Within r2SCAN+U, columbite CoNb2O6 is found to have a calculated direct band gap of 2.91 eV. Within r2SCAN+rVV10, KSnAs (potassium tin arsenide) (P6_3mc, no. 186) is found to have a calculated direct band gap of 0.75 eV and a calculated band gap including spin-orbit coupling of 0.68 eV. Measurements on it find a band gap of 0.65 eV (powder, diffuse reflectance). Ca3WO6 (R-3) was studied in DFT (r2SCAN), where its calculated direct band gap equals 3.81 eV and its calculated band gap including spin-orbit coupling equals 3.74 eV. Experimentally, Ca3WO6 (P21/c) has a band gap of 3.6 eV (powder, diffuse reflectance). Within r2SCAN+U, K3FeO3 (potassium iron oxide) (C2/m, no. 12) is found to have a calculated direct band gap of 2.69 eV. Within DFT (r2SCAN), NaFeAs (sodium iron arsenide) (P4/nmm, no. 129) is found to have a calculated direct band gap of 0.63 eV. Within r2SCAN+U, BaSrNiWO6 (F-43m) is found to have a calculated direct band gap of 3.74 eV and a calculated band gap including spin-orbit coupling of 3.57 eV. nordenskiöldine (CaSn(BO3)2) was studied in DFT (r2SCAN), where its calculated direct band gap equals 5.09 eV and its calculated band gap including spin-orbit coupling equals 4.73 eV. BaLaCuO2(BO3) (P4bm) was studied in DFT (r2SCAN), where its calculated direct band gap equals 1.25 eV. Within r2SCAN+U, perovskite FeTiO3 is found to have a calculated direct band gap of 1.53 eV. Within DFT (r2SCAN), Sr8PtSi2O14 (C2, no. 5) is found to have a calculated direct band gap of 2.76 eV and a calculated band gap including spin-orbit coupling of 2.62 eV. LiMnBO3 (P-6, no. 174) was studied in r2SCAN+U, where its calculated direct band gap equals 3.21 eV. PtSe (P42/mmc) was studied in DFT (r2SCAN), where its calculated direct band gap equals 0.35 eV and its calculated band gap including spin-orbit coupling equals 0.29 eV. perovskite NdCrO3 was studied in r2SCAN+U (remark: 4f levels left out), where its calculated direct band gap equals 3.00 eV. Measurements on NdCrO3 (Pnma) find an optical gap of 3.1 eV (at room temperature, from a Tauc plot of absorption, on a polycrystal). Sr(PF6)2 (P-4m2, no. 115) was studied in r2SCAN+rVV10, where its calculated direct band gap equals 8.66 eV. Within r2SCAN+rVV10, As2Se3 (Pnma, no. 62) is found to have a calculated direct band gap of 0.95 eV. In the lab, As2Se3 (phase not stated) shows a smallest direct gap of 2.2 eV (single crystal, optical absorption and photoconduction). Within DFT (r2SCAN), hilgardite-1A (Ca2B5O9Cl·H2O) (P1) is found to have a calculated direct band gap of 5.95 eV.